Calculated properties

According to DFT (r2SCAN), Cr2NiO3 in P-3m1 has a density of states within about 0.4 eV of the Fermi level of 0.685 states/eV per atom and a largest spin moment on one atom of 2.957 μB.
According to PET-OMat-S (machine-learned potential), Zn₂SSe in P3m1, no. 156 has a volume of 21.9 Å³ per atom.
According to DFT (r2SCAN), IrInBi in F4̄3m, no. 216 has a density of 12.34 g/cm³, a mean distance to the nearest neighbour of 2.826 Å, a lattice constant a of 6.525 Å and a mean distance from the Bi site to its 4 nearest neighbours of 2.826 Å.
According to DFT (PBE), CoCuAl₂ in P4/mmm, no. 123 has a volume of 12.5 Å³ per atom.
At the SevenNet-l3i5 (machine-learned potential) level, DyLaNi₂C₄ in Amm2, no. 38 (remark: without LO-TO splitting) shows a top optical phonon of 1341 cm⁻¹.
At the DFT (r2SCAN) level, rutile TaO₂ in P4₂/mnm, no. 136 shows a density of states within about 0.2 eV of the Fermi level of 0.378 states/eV per atom.
According to PBE+D3(BJ), HfSn₃Se₈ in P4̄m2, no. 115 (at 4 GPa) has a change in volume of -6.951 %.
According to DFT (PBEsol), MoRu in P4/mmm, no. 123 (on the lattice of MoCu) has a mean distance to the nearest neighbour of 2.562 Å and a mean distance from the Ru site to its 12 nearest neighbours of 2.669 Å.
At the DFT (PBE) level, Ga2Al5As5Sb2 in R3m shows a calculated smallest direct gap of 0.447 eV.
At the HSE06@PBE level, CsPbI₃ in I4/mcm, no. 140 (+2.4% uniaxial strain along [100]) shows a calculated smallest direct gap of 1.853 eV.
At the GFN1-xTB (tight binding) level, SnSi₃Ge₄ in P4̄3m, no. 215 (-2% biaxial strain in the (001) plane) (remark: without LO-TO splitting) shows a top optical phonon of 346 cm⁻¹.
At the SevenNet-l3i5 (machine-learned potential) level, Ta2TiCN2 in Cm shows a volume of 11.5 Å³ per atom.
According to PBE+D3(BJ), Ga₅Al₃Se₆S₂ in P3m1, no. 156 has an energy of formation of -0.63 eV per atom.
According to B3LYP, In₂AlAs₃ in P3m1, no. 156 (-3.6% uniaxial strain along [11-20]) has a calculated smallest direct gap of 1.124 eV.
At the DFT (PBE) level, Al2AsSb in F-43m (-0.5% biaxial strain in the (001) plane) shows a mean electron mass of 0.10 electron masses.
According to DFT (PBEsol), Rb₂LuAgI₆ in Fm3̄m, no. 225 (on the lattice of K2LuAgI6) has a mean distance to the nearest neighbour of 3.169 Å and a mean distance from the Rb site to its 12 nearest neighbours of 4.144 Å.
According to SevenNet-l3i5 (machine-learned potential), InBNSb in R3m has a volume of 18.4 Å³ per atom.
At the DFT (PBEsol) level, Sr₅Re₅Si₆ in Cm, no. 8 shows a volume of 23.7 Å³ per atom.
According to DFT (LDA), NiAs-type NiBi in P6₃/mmc, no. 194 has a lowest optical phonon at the zone centre (negative if imaginary) of 97.52 cm⁻¹.
According to DFT (PBE), Au₂CuGe₃ in P3̄m1, no. 164 (+1.5% biaxial strain in the (0001) plane) has a strain normal to the (0001) plane of -1.108 %.
According to DFT (PBEsol), a two-dimensional crystal of PbI₂ has an electron affinity of 3.87 eV.
According to rev-vdW-DF2, WMoSe₄ in P3̄m1, no. 164 (+1.5% biaxial strain in the (0001) plane) has a volume of 21.0 Å³ per atom.
According to DFT (LDA), Ba₂TiSnO₆ in P4/mmm, no. 123 has a lattice constant a of 5.685 Å, a lattice constant c of 4.038 Å, a density of 6.835 g/cm³ and a mean distance to the nearest neighbour of 2.151 Å.
In experiments on unstrained SrTiO3 (perovskite, Pm-3m), the density is 5.12 g/cm³ (from unit-cell volume). According to DFT (PBE), SrTiO₃ in P6₃/mmc, no. 194 (+1.2% biaxial strain in the (0001) plane) has a lattice constant a of 5.694 Å, a lattice constant c of 13.77 Å, a density of 4.729 g/cm³, a mean distance to the nearest neighbour of 2.109 Å, a shortest distance from Sr to its first shell of neighbours of 2.661 Å and a longest distance from Sr to its first shell of neighbours of 2.865 Å.
According to DFT (r2SCAN), Pb₄GeSn₃ in P2, no. 3 (+2% uniaxial strain along [001]) has a lattice constant a of 6.575 Å, a lattice constant b of 6.615 Å, a lattice constant c of 6.817 Å, a density of 7.044 g/cm³, a mean distance to the nearest neighbour of 2.812 Å and a shortest distance from Pb to its first shell of neighbours of 2.793 Å.
According to DFT (PBE), AlGaZnO₄ in R3m, no. 160 (-3% uniaxial strain along [11-20]) has a volume of 10.6 Å³ per atom.
At the DFT (PBEsol) level, InGa₄P₃Sb₂ in Cm, no. 8 shows a calculated band gap of 0.32 eV.
At the DFT (PBE) level, HfMnAl in Amm2 shows an energy of formation of -0.35 eV per atom.
According to rev-vdW-DF2, ZrMoS₄ in P6̄m2, no. 187 (+1% biaxial strain in the (0001) plane) (remark: doubtful) has a density of states within about 0.2 eV of the Fermi level of 0.179 states/eV per atom.
At the DFT (PBEsol) level, antiperovskite ZnCo₃C (no spin) shows a volume of 10.1 Å³ per atom.
Experiment gives unstrained ZrO2 (P21/c) a volume of 11.88 Å³/atom (diffraction). According to rigid-ion Morse (force field), monoclinic ZrO2 in P21/c (+1.6% biaxial strain in the (100) plane) has a volume of 12.1 Å³ per atom.
At the PBE+D3(BJ) level, Hf₃Ta₂S₂Se₈ in Cm, no. 8 (-1% biaxial strain in the (010) plane) shows a volume of 21.9 Å³ per atom.